compound; symmetry; case; functional; remark; work function [eV]; measured
Co2NiSi6 (10-10); P-3m1, trigonal; 9.9 Å thick layer; DFT (r2SCAN); -; 5.04; -
graphite (C); P63/mmc; sheet, 4 layers; DFT (LDA); -; 4.60; C (graphene, P63/mmc): work function 4.34 eV (monolayer, film)
Heusler TiRu2Al; Fm-3m; (110) surface, 17.0 Å film; r²SCAN+SOC; -; 4.61; -
hexagonal close-packed Ru (10-10); -; 14.0 Å thick layer; DFT-PBE; -; 4.79; work function 4.6 eV (single crystal, (10-10) face, recommended from several methods)
MgPb; Pmma; (100) surface, 8.0 Å film; r²SCAN+rVV10; -; 3.79; -
WSTe; R3m, rhombohedral; 2D sheet, 3-layer; PBE+D3(BJ); doubtful; 2.98; -
Y2Sc2InN5 (100); C2/m, monoclinic; 4.7 Å thick layer; DFT-PBE; -; 3.21; -
WSiGe; Pmmn; (010) surface, 8.1 Å film; DFT (r2SCAN); -; 4.58; -
TiPtSi2 (010); Pmn21, orthorhombic; 11.2 Å thick layer; DFT-PBEsol; -; 4.03; -
TaGe2; P6222; (0001) surface, 9.0 Å film; r²SCAN+rVV10; -; 4.43; -
K2NiAs2 (100); Cmcm, orthorhombic; 9.6 Å thick layer; DFT-PBE; -; 2.25; -
AgCuNiSn; -; thin (110)-oriented layer, t ≈ 9 Å, outermost Sn atoms replaced with Sb; DFT-PBE; -; 4.29; -
K2TlIn (110); F-43m, cubic; 8.7 Å thick layer; DFT-PBE; -; 2.06; -
Ta2NbCN2; Amm2; (010) surface, 18.3 Å film; r²SCAN+rVV10; -; 4.63; -
ZrSnS4; -; Ga substituting for Sn in a sheet, 25% Ga; DFT-PBEsol; -; 6.68; -
orthorhombic RuB2 (100); -; 8.6 Å thick layer; optB88-vdW; -; 5.25; -
ZrCuSi2 (100); P4/nmm, tetragonal; 7.4 Å thick layer; DFT-PBE; -; 4.31; -
ullmannite-type PdSbS (001); -; 6.3 Å thick layer; DFT (r2SCAN); -; 4.92; -
Zr2CN; R-3m; (10-10) surface, 3.8 Å film; DFT-PBE; -; 2.57; -
Au2AgSn (11-20); P-6m2, hexagonal; 6.2 Å thick layer; PBEsol+D3(BJ); -; 4.42; -
MnCoB2 (100); Pmn21, orthorhombic; 9.1 Å thick layer; DFT-PBE; -; 4.96; -
Ag2CuSn (100); Pmn21, orthorhombic; 6.9 Å thick layer; DFT (r2SCAN); -; 4.48; -
FeB (001); Pnma, orthorhombic; 7.9 Å thick layer; DFT (LDA); -; 4.92; FeB (Pnma): work function 3.6 eV
MgAg2 (001); Immm, orthorhombic; 17.7 Å thick layer; PBE+SOC; -; 3.86; -